K3BaCu7S6 (C2/m): calculated and measured properties

Volume: calculated: r²SCAN 21.32 Å³/atom | expt.: 21.35 Å³/atom (100 K, diffraction); 21.34 Å³/atom (100 K, diffraction)